Calculated properties

PBEsol run on Ru-Pt-Cu-Al compound RuPtCuAl (F4̄3m) finished: heat of formation = -0.39 eV/atom
LDA run on manganese chromium aluminum boride MnCr₃Al₂B₄ (Cm) (remark: doubtful: it includes the strain energy of another functional's geometry) finished: heat of formation = -0.52 eV/atom
rSCAN run on Y-Ag-In compound Y₄AgIn (P4/mmm) (remark: doubtful: it includes the strain energy of another functional's geometry) finished: heat of formation = -0.31 eV/atom
MS2 run on Ti-Nb-Fe-Pd compound Ti₂NbFe₂Pd (I4/mmm) (remark: doubtful: it includes the strain energy of another functional's geometry) finished: heat of formation = -0.38 eV/atom
vdW-DF-C09 run on calcium yttrium nickel arsenide CaYNi₂As₂ (P3̄m1) (remark: doubtful: it includes the strain energy of another functional's geometry) finished: heat of formation = -0.97 eV/atom
r2SCAN run on F6 Ge1 Hg1 (R3̄) finished: heat of formation = -2.28 eV/atom
r2SCAN run on Y2Rh3Ge (R-3m) finished: heat of formation = -0.94 eV/atom
SevenNet-l3i5 (machine-learned potential) run on MnIr3 (P2/m) finished: heat of formation = -0.12 eV/atom
HSE06 run on N1 O1 P1 Th2 (P3m1) (remark: doubtful: it includes the strain energy of another functional's geometry) finished: heat of formation = -2.47 eV/atom
LDA run on yttrium scandium indium nitride Y₂ScInN₄ (I4/mmm) (remark: doubtful: it includes the strain energy of another functional's geometry) finished: heat of formation = -1.54 eV/atom
PBEsol run on Ru4C2SSe (P-6m2) finished: heat of formation = 0.29 eV/atom
RPA@r2SCAN run on Li-Ta-Pt-Cd compound LiTaPtCd (F4̄3m) finished: heat of formation = -0.33 eV/atom
LDA run on Na2HgCl4 (Cmmm) finished: heat of formation = -1.49 eV/atom
r2SCAN run on As2 S1 Se2 (R3̄m) (remark: doubtful: it includes the strain energy of another functional's geometry) finished: heat of formation = -0.09 eV/atom
r2SCAN run on WO3 (Im-3) finished: heat of formation = -2.27 eV/atom [expt.: WO3 (P21/c): formation enthalpy -842.9 kJ/mol]
r2SCAN run on cadmium mercury zinc telluride CdHgZn₂Te₄ (P4̄2m) finished: heat of formation = -0.46 eV/atom